{"compound": "ZrV2N", "space_group": "P4/nmm", "method": "r²SCAN", "average volume per atom [Å^3/atom]": 13.0}
{"compound": "iron monosilicide", "space_group": "P2_1/c", "system": "uniaxial strain ε = +1.6% along [100]", "method": "r²SCAN", "average volume per atom [Å^3/atom]": 10.9}
{"compound": "YScAu2Ge2", "space_group": "P3m1", "method": "rev-vdW-DF2", "average volume per atom [Å^3/atom]": 19.8}
{"compound": "Cd3ZnTe4", "space_group": "P-43m", "method": "PET-MAD-S 1.6 (machine-learned potential)", "average volume per atom [Å^3/atom]": 33.4}
{"compound": "CaMg5Se6", "space_group": "C2/m", "system": "(100)-plane biaxial strain: -0.8%", "method": "WC", "average volume per atom [Å^3/atom]": 21.3}
{"compound": "In2AlP2As", "space_group": "Cm", "method": "PET-MAD-S 1.6 (machine-learned potential)", "average volume per atom [Å^3/atom]": 24.7}
{"compound": "PtIrGeSi", "space_group": "Pm", "system": "-0.75% biaxial strain in the (010) plane", "method": "PET-OMAD-S (machine-learned potential)", "average volume per atom [Å^3/atom]": 15.0}
{"compound": "Mg2GeSiO6", "space_group": "Cc", "system": "+2.4% uniaxial strain along [001]", "method": "GGA-PBEsol", "average volume per atom [Å^3/atom]": 10.7}
{"compound": "Ba5Mg6", "space_group": "P-6m2", "method": "PET-OMat-S (machine-learned potential)", "average volume per atom [Å^3/atom]": 40.2}
{"compound": "C14 TiCr2", "space_group": "P6_3/mmc", "system": "(0001)-plane biaxial strain: -1%", "method": "r²SCAN+rVV10", "average volume per atom [Å^3/atom]": 13.0, "experimental value": "unstrained TiCr2 (P63/mmc): volume = 14.05 Å³/atom (diffraction)"}
{"compound": "CaPdAl4", "space_group": "Cmcm", "method": "PET-OMat-S (machine-learned potential)", "average volume per atom [Å^3/atom]": 19.0}
{"compound": "MnCo2Pb", "space_group": "Fm-3m", "method": "MS-B86bl", "average volume per atom [Å^3/atom]": 14.0}
{"compound": "C4H5F3O3", "space_group": "P-1", "method": "rVV10", "remark": "doubtful: two programs disagree under rVV10", "average volume per atom [Å^3/atom]": 9.6, "experimental value": "volume = 9.98 Å³/atom (100 K, diffraction)"}
{"compound": "L12 AgCu3", "space_group": "Pm-3m", "method": "DFT-LDA", "average volume per atom [Å^3/atom]": 12.2}
{"compound": "Nb2GaSi", "space_group": "P6_3/mmc", "method": "r²SCAN", "average volume per atom [Å^3/atom]": 17.6}
{"compound": "Pt2Ni2AgRu3", "space_group": "I4mm", "method": "SevenNet-0 (machine-learned potential)", "average volume per atom [Å^3/atom]": 14.1}